Computed values

| Compound | Space group | Method | Result | experiment |
|---|---|---|---|---|
| monoclinic Co<sub>3</sub>NiCu<sub>2</sub> | Cm | MACE-MPA-0 (machine-learned potential) | VRH shear modulus G 85.63 GPa; Young's modulus E in the Hill approximation 221.5 GPa; ν<sub>H</sub> 0.293; v<sub>L</sub> (polycrystal) 5.741 km/s; transverse acoustic velocity v<sub>T</sub> in polycrystalline form 3.104 km/s; Debye temperature Θ<sub>D</sub> from the average sound velocity 459.8 K | - |
| monoclinic InSbSe<sub>3</sub> | C2/m | PBE+D3(BJ) | formation energy -0.38 eV per atom | - |
| cubic Ba<sub>2</sub>ZrSnO<sub>6</sub> | Fm-3m | rev-vdW-DF2 | harmonic average of the effective mass of holes over crystal directions 1.173 m0 | - |
| magnesium oxide | - | r²SCAN | average volume per atom 9.2 Å³/atom | volume = 9.28 Å³/atom (77 K, diffraction) |